DFT results

crystal & space group & case & observed & functional & remark & result \\
\hline
Li$_2$BaPH & Cmcm & - & - & HSEsol & - & theoretical E$_g$^dir 1.802 eV \\
ZrSnPt2Se8 & P1 & +2% biaxial strain in the (001) plane & - & GW (G₀W₀@r2SCAN) & - & theoretical E$_g$^dir 1.596 eV \\
CsCl-type SrO & - & P = 15 GPa & SrO (NaCl structure, Fm-3m) at ambient pressure: smallest direct gap = 5.79 eV (2 K, at X) & rSCAN & - & theoretical E$_g$^dir 3.292 eV \\
Bi$_2$YS$_4$Cl & C2/m & - & - & HSE & - & theoretical E$_g$^dir 2.827 eV \\
WCl$_6$ (tungsten chloride) & P$\bar{3}$1m & - & - & TPSS & - & theoretical E$_g$^dir 1.738 eV \\
C6H8P2O4 & P21/c & - & - & M06-SX & - & theoretical E$_g$^dir 4.030 eV \\
TiGa2F8 & C2/m & - & - & evGW@r2SCAN & - & theoretical E$_g$^dir 6.894 eV \\
LaCN$_2$Cl & P2$_1$/m & - & - & revTPSS & - & theoretical E$_g$^dir 3.727 eV \\
BaCu$_2$TiS$_4$ (barium copper titanium sulfide) & I222 & - & - & HSE & - & theoretical E$_g$^dir 1.729 eV; m$_h$* (harmonic average over directions) 0.534 m_0 \\
Lu$_2$O$_2$Se & P$\bar{3}$m1 & - & - & HSE & - & theoretical E$_g$^dir 3.077 eV \\
NaCuGa2Te4 & I-42m & - & - & r2SCAN0+SOC & - & theoretical E$_g$^dir 1.230 eV \\
MgNb$_2$O$_5$ (magnesium niobium oxide) & Cmcm & - & - & HSE & - & theoretical E$_g$^dir 1.286 eV \\
NaLaZr$_2$O$_6$ (sodium lanthanum zirconium oxide) & Pmn2$_1$ & - & - & r²SCAN & - & theoretical E$_g$^dir 4.257 eV \\
Mg3Zn3Se2Te4 & P3m1 & - & - & TASK & - & theoretical E$_g$^dir 2.932 eV \\
C$_{34}$H$_{44}$ & P$\bar{1}$ & - & - & HSE06+D3 & - & theoretical E$_g$^dir 2.188 eV \\
Ge$_2$Te$_5$ & C2/m & shear strain of +1.8% between the [100] and [010] directions & - & optPBE-vdW & doubtful: the gap is so narrow that the bands may be crossed or inverted & theoretical E$_g$^dir 0.136 eV \\
cubic double perovskite Ba$_2$YNbO$_6$ & - & (001) in-plane biaxial strain of +2.4% & unstrained Ba2YNbO6 (Fm-3m): band gap = 3.8 eV (powder, diffuse reflectance) & r²SCAN & - & theoretical E$_g$^dir 3.354 eV \\
C$_7$H$_7$IO$_4$ & P$\bar{1}$ & - & - & DD-PBE0 & - & theoretical E$_g$^dir 4.975 eV \\
ScInGaCoO$_6$ & R3 & - & - & HSE & - & theoretical E$_g$^dir 4.516 eV; m$_h$* (harmonic average over directions) 3.337 m_0 \\
C$_{10}$H$_{18}$Br$_2$N$_4$S$_2$Sn & P$\bar{1}$ & P = 6 GPa & - & SCAN0 & - & theoretical E$_g$^dir 5.429 eV \\
Cs$_2$BaPb$_2$Te$_4$ (cesium barium lead telluride) & C2/m & - & - & HSE & - & theoretical E$_g$^dir 1.428 eV; m$_h$* (harmonic average over directions) 0.959 m_0 \\
MgAl$_2$Se$_2$S$_2$ & C2 & - & - & HSE & - & theoretical E$_g$^dir 3.665 eV; m$_h$* (harmonic average over directions) 1.214 m_0 \\
Tl$_2$Ti$_2$O$_7$ (thallium titanium oxide) & C2/m & cell parameters taken from In$_2$Ti$_2$O$_7$ & - & HSE & - & theoretical E$_g$^dir 3.733 eV \\
stibnite Sb2S3 & Pnma & +1.5% uniaxial strain along [001], other dimensions held & unstrained Sb2S3 (Pnma): smallest direct gap = 1.72 eV (single crystal, direct, optical absorption) & HSE06+D3(BJ) & - & theoretical E$_g$^dir 1.994 eV \\